Simulation summary

[DFT (r2SCAN)] Ti5Ge3 (P63/mcm), elements: metals: lowest antisite pair formation energy = 4.16 eV
[RPBE] CsCl-type LiPd, compare: elements: GGA-RPBE atomic volume = 14.01 Å³/atom, RPBE formation energy = -0.415 eV per atom; vs experiment: volume 13.19 Å³/atom (diffraction)
[DFT (r2SCAN)] Ba3Pb2O3(100) (Cmcm, orthorhombic): r²SCAN adsorption energy E_ads of molecularly adsorbed H2 = -0.09 eV
[RPBE] K16Cd8OTe15 (Pmn21), (010) surface (remark: relaxed again to a volume 14% larger than its try's): adsorption energy of atomic hydrogen at the GGA-RPBE level = -0.05 eV